DFT results

* In3GaP4 (space group P-43m, cubic): PBEsol mean atomic volume 24.0 Å³ per atom
* InGaAl2O6 (space group Cm, monoclinic): PBE harmonic mean of the directional hole effective masses 4.840 m_e
* MgHg2S3(11-20) slab (space group P3m1, trigonal), film 4.1 angstroms in thickness: HSE06@PBE calculated minimum vertical band gap 2.753 eV
* Al7GaP4As4 (space group Pmm2, orthorhombic), point defect Ge(As) (next to 4 Al), 25% Ge doping: PBE lattice parameter along the a axis 7.866 Å, lattice parameter b 7.872 Å, lattice constant c 5.761 Å, ⟨d⟩ from the doped site to its 4 NNs 2.491 Å, relative change in volume per atom 0.563 %
* TaNbTe5Se3 (space group P1, triclinic): PBE+SOC (remark: doubtful: it includes the strain energy of another functional's geometry) energy of mixing ΔE_mix (reference states: TaNbTe8 and TaNbSe8, both in space group P422) -3.100 meV per atom
* Au2Ag (space group Immm, orthorhombic), point defect V(Ag)⁰, simulation box of 27 atoms: PBE density of states within about 0.4 eV of the Fermi energy 0.242 states/eV per atom
* Hf4Ni4Pb3Si (space group P-43m): PBEsol electron effective mass 0.53 m_e
* SnGeSi (space group Imm2): MACE-MPA-0 (machine-learned potential) heat of formation 0.09 eV/atom
* SnPb3Te4 (space group Pm-3m, cubic), point defect V(Pb)⁰, pure-element reservoirs, 32-atom supercell: PET-OMat-S (machine-learned potential) formation enthalpy 1.46 eV
* Nb2W2S5Se3 (space group P3m1, trigonal), substitutional vanadium impurity at the W site (next to 3 S and 3 Se), 12.5% V doping: LDA density of states within about 0.4 eV of the Fermi energy 0.445 states/eV per atom
* HfTiGa2As2 (space group C2, monoclinic): PBEsol density of states within about 0.4 eV of the Fermi energy 0.336 states/eV per atom
* Ta3NbS8 (space group Cm), neutral Ta vacancy (site 1 of 2), 24-atom cell, from the pure elements: PET-OMAD-S (machine-learned potential) (remark: doubtful: it includes the strain energy of another functional's geometry) formation enthalpy 5.88 eV
* bcc Fe(1 1 1) slab, film 4.1 angstroms in thickness: PBE near-E_F spin polarization -36.17 %, maximum local spin moment 2.850 Bohr magnetons
* tetragonal GeO2(0 0 1) slab, film 5.8 angstroms in thickness: HSE06@PBE calculated bandgap 4.16 eV [observed: bulk GeO2 (rutile, P42/mnm): band gap = 4.68 eV (10 K, optical absorption)]
* SnBiSbSe4 (space group R3m, rhombohedral), ultrathin sheet, 1-layer-thick film: PBE0 (remark: doubtful: the step to a band edge, which was taken from another method's bands, may not hold here) ionization potential 6.03 eV
* Ba2Ni5Ge4(1 0 0) slab (space group C2/m, monoclinic), film 5.4 angstroms in thickness: PBEsol γ_surf 1.11 J/m2
* Pb2STe (space group Pmm2, orthorhombic): HSE06 calculated bandgap 0.89 eV
* HfZrTi2O8 (space group Cmm2, orthorhombic): PBEsol calculated max. energy gap near E_F 2.349 eV, calculated highest occupied to lowest unoccupied eigenvalue gap 2.349 eV
* Ta2O5 (space group Pbam, orthorhombic): PBE calculated max. energy gap near E_F 2.950 eV, calculated highest occupied to lowest unoccupied eigenvalue gap 2.950 eV [observed: Ta2O5 (phase not stated): band gap = 4.0 eV]
* Si2CGe(0 1 0) slab (space group Cm, monoclinic), film 5.2 angstroms in thickness: PBE mean nearest-neighbour distance 2.007 Å, extent of the slab's atomic coordinates along the surface normal 4.635 Å, shortest nearest-neighbor distance 1.799 Å
* MoSeS (space group C2/m, monoclinic), point defect Te(S) (site 2 of 2), 1 out of 8: LDA calculated max. energy gap near E_F 0.683 eV, calculated highest occupied to lowest unoccupied eigenvalue gap 0.683 eV [observed: MoSeS (P3m1): optical gap = 1.78 eV (film, 1 layer, 0 K, photoluminescence of the neutral exciton)]
* tetragonal AgGaS2(1 1 0) slab, film 8.2 angstroms in thickness: PBE0@PBE calculated bandgap 3.48 eV [observed: bulk AgGaS2 (chalcopyrite, I-42d): band gap = 2.7 eV (298 K)]
* β-Ga2O3(1 1 0) slab (space group C2/m, monoclinic), film 12.0 angstroms in thickness: HSE06@PBE ionization potential 8.20 eV
* Si4SnGe3 (space group P21/m, monoclinic): GFN1-xTB (tight binding) energy of mixing ΔE_mix (reference states: SiSn and SiGe, both in space group R-3m) -75.30 meV per atom